First-principles data

compound	symmetry	case	functional	remark	highest-frequency Γ mode without LO–TO splitting [1/cm]	experiment
AlGaPSb	Pmm2	-	DFT (PBEsol)	without LO-TO splitting	395	-
GeSSe	P3m1	-1.6% biaxial strain in the (0001) plane	PBE+D3(BJ)	without LO-TO splitting	360	-
Nb3AsP2	C2	-	DFT (PBEsol)	without LO-TO splitting	404	-
molybdenum diboride	P6<sub>3</sub>/mmc	-	SevenNet-0 (machine-learned potential)	without LO-TO splitting	859	-
HfS<sub>8</sub>Sn<sub>3</sub>	I-42m	-	SevenNet-l3i5 (machine-learned potential)	without LO-TO splitting	360	-
Zn3SeTe2	P3m1	-	Stillinger-Weber (force field)	without LO-TO splitting	315	-
Cu<sub>2</sub>Ni	Fm-3m	-	DFT-LDA	without LO-TO splitting	285	-
CaCuH<sub>3</sub>	Pm-3m	-	SevenNet-l3i5 (machine-learned potential)	without LO-TO splitting	960	-
zinc-blende gallium(III) phosphide	F-43m	-	DFT (PBE)	without LO-TO splitting	345	highest zone-centre phonon 367 cm⁻¹ (zinc blende, Raman spectroscopy)
O<sub>2</sub>SnZn	P2<sub>1</sub>/m	-	PBEsol+D3(BJ)	without LO-TO splitting	573	-
In<sub>2</sub>SeTe	-	sheet	PW91	without LO-TO splitting	202	-
orthorhombic silicon disulfide	-	-	rVV10	without LO-TO splitting	589	highest zone-centre phonon 630 cm⁻¹ (bulk chain structure of edge-sharing tetrahedra, Raman)
B<sub>12</sub>C<sub>2</sub>Ga	R-3m	-	PET-OMAD-S (machine-learned potential)	without LO-TO splitting	1060	-
CGaGeTa	R3m	-	PET-OMAD-S (machine-learned potential)	without LO-TO splitting	635	-
N<sub>4</sub>Ti<sub>7</sub>Zr	Cm	-	GFN1-xTB (tight binding)	doubtful: it relaxed to a cell whose proportions differ from the given one's by over 8%; without LO-TO splitting	418	-
HfO<sub>6</sub>Sr<sub>2</sub>Zr	I4/m	-	SevenNet-l3i5 (machine-learned potential)	without LO-TO splitting	794	-
PbTe<sub>2</sub>Zn	P3m1	-	PET-OMat-S+D3(BJ) (machine-learned potential)	without LO-TO splitting	185	-
1T-titanium diselenide	-	-2.4% biaxial strain in the (0001) plane	r²SCAN+rVV10	without LO-TO splitting	322	-
GaInSSe	-	sheet, -1.5% biaxial strain in its plane	DFT-LDA	without LO-TO splitting	337	-
Ga<sub>2</sub>SSe	P-6m2	-	PBE+D3(BJ)	without LO-TO splitting	342	GaSe0.5S0.5 (alloy, layered hexagonal, P63/mmc): highest zone-centre phonon 340 cm⁻¹ (Raman spectroscopy)
SSeZr	-	sheet, +3% biaxial strain in its plane	DFT-LDA	without LO-TO splitting	306	-
Al<sub>2</sub>NiRu	P4/mmm	-	MACE-MPA-0 (machine-learned potential)	without LO-TO splitting	375	-
Zn3S2Se	Imm2	-1% biaxial strain in the (010) plane	DFT (PBEsol)	without LO-TO splitting	330	-
rock-salt silver(I) bromide	-	-1% biaxial strain in the (111) plane	PW91	without LO-TO splitting	76	unstrained AgBr (Fm-3m): highest zone-centre phonon 85 cm⁻¹ (25 K, far-infrared reflection)
SiGe	Pmma	+3.6% uniaxial strain along [001]	DFT (PBE)	without LO-TO splitting	454	Si0.5Ge0.5 (diamond-type random alloy, Fd-3m): highest zone-centre phonon 490 cm⁻¹ (film, 300 K, Raman scattering)
Ge<sub>3</sub>Si<sub>3</sub>Sn<sub>2</sub>	P3m1	-	GFN1-xTB (tight binding)	without LO-TO splitting	413	-
lithium bismuthate	P2<sub>1</sub>/c	-	DFT (PBEsol)	without LO-TO splitting	675	-
PtSiTi	Pnma	-	r²SCAN+rVV10	without LO-TO splitting	455	-
As<sub>3</sub>GaIn<sub>2</sub>	Imm2	-	DFT (PBEsol)	without LO-TO splitting	247	-
NbO<sub>6</sub>PbSr<sub>2</sub>	P4/mmm	-	MACE-MPA-0 (machine-learned potential)	without LO-TO splitting	663	-
Ge5Si	Imm2	-	DFT (PBEsol)	without LO-TO splitting	386	-
HfO<sub>4</sub>W	P4/mmm	-	PET-MAD-S 1.6 (machine-learned potential)	without LO-TO splitting	683	-